Simulation summary

* MoB3 [R-3m], +2.4% biaxial strain in the (0001) plane: HSE12s lowest Γ-point phonon frequency excluding acoustic modes (imaginary reported as negative) 254.1 cm^-1
* Ag3Au3H4F2 [Cm, No. 8]: PBEsol me* 0.22 mₑ
* intermetallic Y2PdGa [P4/mmm, No. 123]: PBEsol (remark: without LO-TO splitting) maximum zone-center phonon frequency (no LO-TO splitting) 178 cm^-1
* Ge2BiSbTe5 [Cm]: MGGAC (remark: doubtful: the gap is so narrow that the bands may be inverted) me* 0.11 mₑ
* RbLaO2 (rubidium lanthanum oxide) [R3m, No. 160]: revTPSS (remark: doubtful) harmonic mean of the directional hole effective masses 2.799 mₑ
* intermetallic TaMoPd2 [Cmmm, No. 65]: r2SCAN formation energy -0.15 eV atom⁻¹
* Ba2Cd4P2SbAs [I4mm]: mTASK me* 0.21 mₑ
* SiO2 [P6322], +1.12% shear strain between [11-20] and [1-100]: TPSSh calculated Eg 6.82 eV; vs measured: unstrained SiO2 (amorphous): band gap = 8.9 eV (approximate)
* BaTa2O6 (barium metatantalate) [P-31m, No. 162]: r2SCAN (remark: without LO-TO splitting) maximum zone-center phonon frequency (no LO-TO splitting) 774 cm^-1
* Al3BP2As2 [Pmm2]: GFN1-xTB (tight binding) cell volume per atom 19.1 Å³/atom
* rutile tantalum dioxide: r2SCAN (remark: without LO-TO splitting) maximum zone-center phonon frequency (no LO-TO splitting) 706 cm^-1
* BaMnPF [P4/nmm, No. 129]: HISS cell volume per atom 21.8 Å³/atom; vs measured: volume = 20.75 Å³/atom (293 K, diffraction)
* TiNbPd4 [Pmmm]: TM (remark: doubtful: it includes the strain energy of another functional's geometry) formation energy -0.50 eV atom⁻¹
* Fr2CuAgTiS4 [C222, No. 21], -2% [010] uniaxial strain: PBEsol lowest Γ-point phonon frequency excluding acoustic modes (imaginary reported as negative) 25.85 cm^-1, direction-averaged optical dielectric constant 5.699, zero-frequency electronic refractive index (directional average) 2.387
* SrBe2As2 (strontium beryllium arsenide) [I4/mmm, No. 139]: r2SCAN harmonic mean of the directional hole effective masses 0.214 mₑ
* LiSr2AgO4 (lithium strontium silver oxide) [P4/mmm, No. 123], uniaxially strained by +3% along [001], zero transverse strain: r2SCAN ΔE vs. the undeformed cell 6.288 meV per atom, σ_uniaxial (tensile > 0) 4.747 GPa
* BaSe2S [P-42_1m, No. 113]: r2SCAN (remark: without LO-TO splitting) maximum zone-center phonon frequency (no LO-TO splitting) 365 cm^-1
* MgCdSn2P2As2 [P1, No. 1], uniaxially strained by +3% along [100], zero transverse strain: r2SCAN lowest Γ-point phonon frequency excluding acoustic modes (imaginary reported as negative) 63.53 cm^-1
* VSeBr [P2_1/m, No. 11]: PBEsol+DMFT highest long-lived on-site d-electron moment in the paramagnetic (PM) phase 1.949 μB, largest instantaneous d-electron local moment 2.427 μB
* Cd2HgS2Te [Imm2, No. 44]: Stillinger-Weber (force field) cell volume per atom 27.6 Å³/atom
* intermetallic Co2Pt8ZnCd [I4/mmm, No. 139], pressurized to 5 GPa: PBEsol (remark: without LO-TO splitting) maximum zone-center phonon frequency (no LO-TO splitting) 261 cm^-1
* Zn4SSe3 [I-42m, No. 121], -1% [001] uniaxial strain: r2SCAN+rVV10+SOC calculated Eg 1.95 eV
* CsRbK2Cd4As4 [C2/m, No. 12]: optB88-vdW cell volume per atom 31.4 Å³/atom
* intermetallic ScAgGa [P-6m2, No. 187]: HSE06 incompressibility 90 GPa